Simulation summary

compound  symmetry  system  functional  remark  cell volume per atom [A^3/atom]  experimental value
tungsten (W)  #223  (001) biaxial strain, ε = -1.5%  r²SCAN  -  15.8  unstrained W (Pm-3n): volume = 16.42 Å³/atom (diffraction)
2H-tungsten disulfide  -  at 2 GPa  r²SCAN+D3(BJ)  -  17.3  WS2 (P63/mmc) at ambient pressure: volume = 17.68 Å³/atom (diffraction)
YRhC2  #38  -2% uniaxial deformation along [010]  HSE  -  13.2  -
V2Ni  #69  -  PET-OMat-S (machine-learned potential)  -  12.4  -
rubidium hexafluoroantimonate (RbSbF6)  #148  -  BLYP  doubtful: it relaxed to a cell whose proportions differ from the given one's by over 8%  22.0  -
calcium magnesium silicide (CaMgSi)  #129  -  GGA-PBEsol  -  22.8  CaMgSi (Pnma): volume = 22.93 Å³/atom (296 K, diffraction)
Ti4Fe  I4/m  -0.8% biaxial strain in the (001) plane  r²SCAN  -  15.2  -
Cd2Hg2ZnTe5  R3m  -  DFT-LDA  -  32.1  -
AgNCO  #63  (100) biaxial strain, ε = -2%  r²SCAN+D3(BJ)  -  15.0  -
CoAu2CuSn2  #71  +1.5% uniaxial deformation along [100]  PET-OMat-S (machine-learned potential)  not the ground state  18.3  -
MnTiNbAu  #35  -  PET-OMat-S (machine-learned potential)  -  16.4  -
orthorhombic ZnGeN2  Pna21  -  r²SCAN  -  11.3  volume = 11.40 Å³/atom (diffraction)
ordered Mg0.75Cd0.125Zn0.125  #139  -  GGA-PBEsol  -  20.8  -
VPd2Ni2  #12  -  PET-OMat-S (machine-learned potential)  -  13.0  -
HfAuCuZn  F-43m  -  GGA-PBEsol  -  15.7  -
Ge2SO3  #4  -  r²SCAN+rVV10  -  16.7  -
Ru4NiRh3P4  #215  -  r²SCAN  -  13.7  -
SbSeBr  P63mc  -  rev-vdW-DF2  -  30.1  -
MgAg2SnS4  #111  -  PET-OMAD-S (machine-learned potential)  -  23.2  -
V3Fe  #223  -  HSE  -  12.0  -
RbNaMg2P2  P4mm  -  r²SCAN+D4  -  24.9  -
MgZr2Rh  #99  -  optB88-vdW  -  19.6  -
Ba2Sc2P2O  I4/mmm  -  GGA-PBEsol  -  26.3  -
MoSn3S6Se2  #12  -  r²SCAN  -  24.1  -
TiMo5  Cmmm  -  WC  -  15.4  -
HfCuGaAl  #47  -  DFT-LDA  -  15.1  -
Ge3TiO8  #10  -  GGA-PBEsol  -  9.7  -
Ta3Tl  P4/mmm  -  HISS  -  18.7  -
half-Heusler ZrIrAs  #216  -  r²SCAN  -  19.2  -
zinc peroxide (ZnO2)  #205  (001) biaxial strain, ε = -4.5%  r²SCAN  -  9.2  -
Ti6O  #162  +1.2% uniaxial deformation along [0001]  r²SCAN-L  -  15.3  unstrained Ti6O (P-31m): volume = 15.43 Å³/atom (diffraction)
RePt8  #139  -  GGA-PBEsol  -  15.0  -